First-principles data

orthorhombic MgPb2SSe2 (Imm2, No. 44), (010) facet, 8.8 Å thin film by hybrid DFT (HSE06) -> computed minimum direct band gap 1.651 eV
rhombohedral Cd2Hg3S2Te3 (R3m, No. 160), (11-20) facet, 4.4 Å thin film by DFT (r2SCAN) -> surface energy γ 0.15 J/m^2
monoclinic Ga3NPSb (Cm, No. 8), (010) facet, 5.6 Å thin film by DFT (r2SCAN) -> average nearest-neighbor distance ⟨dNN⟩ 2.113 Å, separation of the film's two opposite outermost atomic planes 4.777 Å, minimum nearest-neighbour distance 1.861 Å
SrNi2TeO6 (R3), neutral Te vacancy, 40-atom cell by DFT (r2SCAN) -> largest host-atom relaxation distance 2.779 Å
tetragonal FeCo5Ni2 (I4/mmm, No. 139), (100) facet, 6.9 Å thin film by r2SCAN+rVV10 (remark: doubtful: it includes the strain energy of another functional's geometry) -> surface energy γ 2.77 J/m^2
trigonal Rh2Ga2Ge (P-3m1, No. 164), (10-10) facet, 10.7 Å thin film by r2SCAN+D3(BJ)-ATM -> electronic density of states near the Fermi level (within about 0.2 eV) 0.489 states/eV per atom
Mn2Co3Ge (P-3m1), Sb substituting for Ge, 1 in 6 by DFT (r2SCAN) -> electronic density of states near the Fermi level (within about 0.4 eV) 0.501 states/eV per atom, spin polarization around the Fermi energy 57.39 %, net μ_spin per cell 55.07 μB, largest atomic spin magnetic moment 3.266 μB
monoclinic TaSn3TeS5Se2 (Pm, No. 6) by r2SCAN+rVV10 -> enthalpy of formation -0.58 eV per atom
tetragonal Ga2GeTe (I-42d, No. 122) by DFT (PBEsol) -> GH 29.67 GPa, VRH-averaged elastic modulus E 74.90 GPa, C11 79.49 GPa, C12 39.56 GPa, C13 38.15 GPa, C33 81.85 GPa
hexagonal ScTi3In3 (P63/m, No. 176), (10-11) facet, 7.8 Å thin film by HISS -> computed band-gap energy 0.00 eV
trigonal IrCoPbO6 (P-31m, No. 162) by DFT (PBEsol) -> cell volume per atom 11.8 Å^3/atom
hexagonal Ca6NiSb2 (P-62m, No. 189), (10-10) facet, 14.2 Å thin film by PBEsol+DMFT -> computed band-gap energy 0.00 eV
LaAgSb2 (P4/nmm), (100) surface, 8.8 Å film by DFT (r2SCAN) -> computed band-gap energy 0.00 eV [measured: bulk LaAgSb2 (P4/nmm): band gap = 0 eV (a metal, no gap)]
Ca2Au6Sb (P-3m1), (10-10) surface, 5.5 Å film by r2SCAN+rVV10 -> electron work function 4.00 eV
hexagonal NbAu2 (P6/mmm, No. 191) by SG4 -> electronic density of states near the Fermi level (within about 0.4 eV) 0.354 states/eV per atom
tetragonal VGeSb (P4/nmm, No. 129), (100) facet, 7.2 Å thin film by DFT (PBEsol) -> surface energy γ 1.47 J/m^2
tetragonal Ti7Bi (I4/mmm, No. 139), Ti_Bi[0] defect, supercell size: 32 atoms, chemical potential limit: Bi-rich by hybrid DFT (HSE06) (remark: doubtful: it includes the strain energy of another functional's geometry) -> formation energy E_f 1.30 eV
PtPd3Ga4 (R3), In substituting for Pd, 1 in 12 by HSEsol -> electronic density of states near the Fermi level (within about 0.4 eV) 0.152 states/eV per atom
tetragonal In3BiTe4 (I4/mmm, No. 139), (100) facet, 6.2 Å thin film by hybrid DFT (HSE06) (remark: doubtful) -> electron work function 4.27 eV
AuCu2 (P63/mmc), neutral Cu vacancy (12-fold site), 36-atom cell, Cu-rich by PET-MAD-S 1.6 (machine-learned potential) -> formation energy E_f 0.51 eV
monoclinic Cd3Sn2PbAs3Sb3 (Cm, No. 8) by DFT (LDA) -> electronic density of states near the Fermi level (within about 0.4 eV) 0.141 states/eV per atom, mixing enthalpy with respect to R3m CdSnAsSb and R3m CdPbAsSb -0.658 meV/atom
monoclinic Pt5In (C2/m, No. 12) by DFT (PBEsol) -> enthalpy of formation -0.22 eV per atom
rutile ruthenium(IV) oxide, Vac_Ru[0] defect, supercell size: 24 atoms, chemical potential limit: O-rich by DFT (r2SCAN) (remark: doubtful: it includes the strain energy of another functional's geometry) -> formation energy E_f 0.14 eV
tetragonal Pd4Te (P-421c, No. 114), (110) facet, 3.8 Å thin film by hybrid DFT (HSE06) -> computed band-gap energy 0.00 eV